Within DFT-PBEsol, hafnium disulphide (C2/m) (remark: doubtful) is found to have an average electronic part of the relative permittivity of 10.69 and an isotropically averaged refractive index n(λ → ∞) of 3.269. When HfS2 (CdI2 type, P-3m1) is measured, the electronic permittivity is 5.3 (in the basal plane, 298 K, infrared reflectance). When HfS2 (P-3m1) is measured, the refractive index is 2.49.
Li2Ga2Se3Te (C2) was studied in DFT (LDA), where its directional harmonic mean hole mass ⟨1/m_h*⟩⁻¹ equals 0.392 m_e.
Ba2CaSrTaNbO9 (P3m1) was studied in AM05, where its formation enthalpy equals -3.01 eV atom⁻¹.
Pb4Hg3S6Se (R3m) (at 1 GPa) was studied in DFT (r2SCAN), where its theoretical direct gap E_g,dir equals 0.602 eV.
Within DFT-PBEsol, Sr4ZrPb3O12 (P-1) ((010) in-plane biaxial strain of -1.6%) is found to have a static dielectric constant κ of 22.1.
zinc-blende Si0.5Ge0.5 (under 6 GPa pressure) was studied in HSE06+BSE, where its refractive index at 589 nm including excitonic effects equals 4.346.
SrBe2P2 (I4/mmm) was studied in DFT-PBEsol, where its theoretical band-gap energy equals 0.59 eV.
Sc4TiVPd6 (C2/m) was studied in DFT (r2SCAN) (remark: doubtful), where its volume equals 17.1 Å^3/atom.
MgHg2Te3 (P3m1) was studied in GAM, where its volume equals 38.2 Å^3/atom.
Nb6CN5 (P-3m1) was studied in DFT (LDA), where its theoretical band-gap energy equals 0.00 eV.
Pb4ZnS3Se2 (R3m) (same cell size and shape as Pb4CdS3Se2) was studied in HSE03+SOC, where its theoretical band-gap energy equals 0.90 eV.
Within hybrid DFT (HSE06), ordered Ta2Si0.75Ge0.25 (P422) is found to have a volume of 16.2 Å^3/atom.
Within DFT (r2SCAN), GaSi5 (P-6m2) is found to have a mass density of 4.014 g cm⁻³, a mean nearest-neighbour (NN) spacing of 2.693 Å, a cell parameter a of 2.704 Å, a unit cell dimension c of 13.73 Å and a mean bond length between the Si site and its 12 nearest neighbours of 2.722 Å.
NbPtS3Se (Pm) was studied in GFN1-xTB (tight binding) (remark: doubtful: it relaxed to a cell whose proportions differ from the given one's by over 8%), where its electronic DOS in a window of about ±0.4 eV centered on the Fermi energy equals 0.649 states/eV per atom.
BeZnSe2 (P3m1) (uniaxial [0001] strain of -3%) was studied in RS-DDH, where its theoretical band-gap energy equals 3.62 eV.
Within DFT (r2SCAN), wurtzite cadmium(II) sulfide (P63mc) (uniaxially strained by +2% along [0001], zero transverse strain) is found to have a lowest zone-center optical phonon frequency (negative if imaginary) of 44.34 cm-1, an average electronic part of the relative permittivity of 5.426 and an isotropically averaged refractive index n(λ → ∞) of 2.329. Experimentally, unstrained CdS (P63mc) has an electronic permittivity of 5.23. Experimentally, unstrained CdS (wurtzite, P63mc) has a refractive index of 2.529.
aluminium monotelluride (Fm-3m) (uniaxial [001] strain of -1.5%) was studied in SCAN, where its volume equals 24.4 Å^3/atom.
MgNiP (P4/nmm) was studied in DFT (r2SCAN), where its mass density equals 4.527 g cm⁻³, its mean nearest-neighbour (NN) spacing equals 2.406 Å, its cell parameter a equals 3.778 Å, its unit cell dimension c equals 5.858 Å and its mean bond length between the Ni site and its 12 nearest neighbours equals 2.559 Å.
Within rMS-RPBEl, Ca3Pt2Au (P4/mmm) is found to have an electronic DOS in a window of about ±0.2 eV centered on the Fermi energy of 0.351 states/eV per atom.
Within DFT-PBEsol, NaLiCdTiO4 (I-4) (-3% biaxial strain in the (001) plane) is found to have a theoretical band-gap energy of 2.88 eV.
Within DFT-PBEsol, RbKTl2In4Te4 (C2/m) (same cell size and shape as RbKTl2Au4Te4) (remark: doubtful: the gap is so narrow that the bands may be crossed or inverted) is found to have a theoretical direct gap E_g,dir of 0.237 eV.
AuPd2In (P4/mmm) was studied in DFT (LDA), where its electronic DOS in a window of about ±0.2 eV centered on the Fermi energy equals 0.171 states/eV per atom and its Fermi-surface average of v_F equals 6.641 10⁵ m/s.
Within optB86b-vdW, boron nitride (P-6m2) (under 1.5 GPa pressure) is found to have a theoretical band-gap energy of 4.29 eV. Experimentally, BN (P-6m2) at ambient pressure has an optical gap of 6.04 eV (deep-UV cryogenic micro-photoluminescence of the exciton).
Li2Sr2PAs (P-6m2) was studied in DFT (LDA), where its formation enthalpy equals -1.06 eV atom⁻¹.